SCAN gives wurtzite magnesium telluride ((112̄0) plane strained biaxially by +2%) an atomic volume of 34.3 A^3/atom. Experimentally, unstrained MgTe (P63mc) has a volume of 32.42 Å³/atom (diffraction).

SevenNet-0 (machine-learned potential) gives AlPO4 (space group I-4) an atomic volume of 16.2 A^3/atom. When AlPO4 (P3121) is measured, the volume is 12.86 Å³/atom (diffraction).